Calculated properties

At the DFT-PBEsol level, SrZnGe$_2$O$_6$ (R$\bar{3}$) shows a K$_0$ of 112 GPa.

According to DFT-PBEsol, La$_2$Cu$_2$AlGa$_5$ (Amm2) (-1.2% uniaxial strain along [001]) has a near-Fermi-level density of states (DOS, window half-width ≈ 0.2 eV) of 0.355 states/eV per atom, an energy relative to the unstrained structure of 0.838 meV per atom and an applied uniaxial stress (σ > 0 for tension) of -1.094 GPa.

At the SCAN level, Mn$_6$BSi$_2$ (P$\bar{6}$2m) (no spin) shows a near-Fermi-level density of states (DOS, window half-width ≈ 0.2 eV) of 1.448 states/eV per atom and a total energy relative to the ferromagnetically initialized calculation of 483.0 meV per Mn atom.

According to r²SCAN+SOC, Au2Mn (I4/mmm) has a magnetization M of 1.40 μB per atom. In the lab, it shows a saturation moment per atom of 1.16 μB (tetragonal, in a saturating field, field-induced ferromagnetic state, extrapolated to infinite field and 0 K, magnetization).

At the DFT-PBEsol level, TiHf$_2$VO$_8$ (C222) (+1% biaxial strain in the (100) plane) shows an average volume per atom of 12.5 Å^3/atom.

At the PET-MAD-S 1.6 (machine-learned potential) level, AgGa$_2$S$_3$Cl (Cm) shows a softest optical mode frequency at q = 0 (negative if unstable) of 37.11 cm⁻¹.

At the DFT-PBEsol level, KGaGeO$_4$ (I$\bar{4}$) shows a theoretical min. direct gap of 3.675 eV.

At the DFT-PBEsol level, Hf8Co4SnSb3 (Cm) shows a near-Fermi-level density of states (DOS, window half-width ≈ 0.4 eV) of 0.728 states/eV per atom.

According to TASK, Lu2RuIr (Fm-3m) has a near-Fermi-level density of states (DOS, window half-width ≈ 0.2 eV) of 0.378 states/eV per atom and an average band velocity magnitude at E$_F$ of 9.326 10⁵ m/s.

At the MACE-MPA-0 (machine-learned potential) level, BaAl$_4$O$_7$ (C2/c) (+3.6% uniaxial strain along [001], other dimensions held) shows an energy relative to the unstrained structure of 10.35 meV per atom and an applied uniaxial stress (σ > 0 for tension) of 6.282 GPa.

According to DFT-PBEsol, alamosite (PbSiO$_3$) has a density of 6.321 g cm⁻³, a mean NN distance of 1.762 Å, a lattice parameter a of 11.20 Å, a length of lattice vector b of 7.050 Å, a lattice parameter c of 12.99 Å and a conventional unit-cell parameter β of 119.5 degrees. Experimentally, it has a density of 6.49 g/cm³ (alamosite, monoclinic) and a = 11.195, b = 7.037 Å (single crystal, single-crystal X-ray diffraction, on the paper's own axes).

According to DFT (r2SCAN), FeB-type HfSi has a Debye temperature (elastic) of 412.3 K.

According to CAM-B3LYP, Sr$_3$WO$_6$ (C2/m) has a theoretical min. direct gap of 7.712 eV and a median optical transition energy of 13.22 eV.

At the rVV10 level, C$_7$H$_8$S (P2$_1$) (at 4 GPa) (remark: doubtful) shows an effective mass of electrons of 1.15 m_0.

According to DFT-PBEsol, ZnO (P3m1) has an orientationally averaged effective hole mass (harmonic average) of 0.391 m_0 and a median optical transition energy of 5.946 eV. Experiment gives ZnO (P63mc) a hole mass of 0.59 m_e (overall value).

According to r²SCAN+rVV10, Ge$_2$Pb$_3$ZnO$_6$ (P4mm) has a density of 7.661 g cm⁻³, a mean NN distance of 2.124 Å, a lattice parameter a of 3.811 Å, a lattice parameter c of 13.85 Å and a mean Pb-site bond distance (CN = 4) of 2.290 Å.

At the HSE03 level, La2Ni4Sb2CN (C2/m) (+1.5% uniaxial strain along [010]) shows an average volume per atom of 16.5 Å^3/atom.

According to DFT-PBEsol, RhCoNi$_2$Pt$_2$ (P1) (on the lattice of RhCoNi2Ag2) has a magnetization M of 0.82 μB per atom.

According to HSE06+D3, montroydite (HgO) has an effective mass of electrons of 1.32 m_0.

According to DFT (LDA), VPt$_2$S$_2$Se$_4$ (P$\bar{3}$m1) (no spin) has a near-Fermi-level density of states (DOS, window half-width ≈ 0.4 eV) of 0.585 states/eV per atom.

According to r²SCAN+rVV10, RuI$_3$ (C2/m) has a lattice parameter a of 6.838 Å, a length of lattice vector b of 11.85 Å, a lattice parameter c of 6.815 Å, a density of 6.127 g cm⁻³, a mean NN distance of 2.676 Å and a conventional unit-cell parameter β of 108.9 degrees. In the lab, RuI3 (hexagonal, P63/mcm) shows a density of 6 g/cm³ (298 K).

At the HSEsol level, ZrCo$_2$P$_2$ (P$\bar{3}$m1) shows a theoretical bandgap of 0.00 eV.

At the MS-B86bl level, V$_2$NbB$_4$ (Immm) shows a near-Fermi-level density of states (DOS, window half-width ≈ 0.2 eV) of 0.385 states/eV per atom.

According to MACE-MPA-0 (machine-learned potential), Sn$_3$Se$_4$ (C2/m) has a K$_0$ of 31 GPa.

At the DFT-PBEsol level, Sc8Ge4TeSe3 (R-3m) shows a K$_0$ of 80 GPa.

At the DFT-PBEsol level, CdGa$_4$Sb$_4$S (R3m) (+2.4% uniaxial strain along [11-20], other dimensions held) shows an energy relative to the unstrained structure of 4.226 meV per atom and an applied uniaxial stress (σ > 0 for tension) of 2.154 GPa.

At the SCAN level, SeS2 (Pa-3) (remark: doubtful: it includes the strain energy of another functional's geometry) shows a heat of formation of 0.51 eV/atom.

At the PET-MAD-S 1.6 (machine-learned potential) level, AuCu$_2$GeTe$_4$ (I$\bar{4}$2m) shows a softest optical mode frequency at q = 0 (negative if unstable) of 42.12 cm⁻¹.

At the HISS level, L12 TiPd$_3$ (Pm$\bar{3}$m) shows an elastic stiffness constant C$_{44}$ of 114.5 GPa, a Poisson's ratio from the Hill-averaged bulk and shear moduli of 0.308, a longitudinal wave speed c$_L$ in a polycrystal of 5.559 km/s, a polycrystalline shear wave velocity of 2.926 km/s and a Debye temperature (elastic) of 398.7 K.

At the B3LYP level, Ga2Al2P3Sb (R3m) shows a theoretical min. direct gap of 1.214 eV.

At the hybrid DFT (HSE06) level, Li2AgAsI6 (R-3) (at 2 GPa) shows an average volume per atom of 29.5 Å^3/atom.

At the DFT (r2SCAN) level, Pt$_2$NiSi$_3$ (R3m) (-2% biaxial strain in the (11-20) plane) shows an out-of-plane strain normal to (11$\bar{2}$0) of 2.824 %.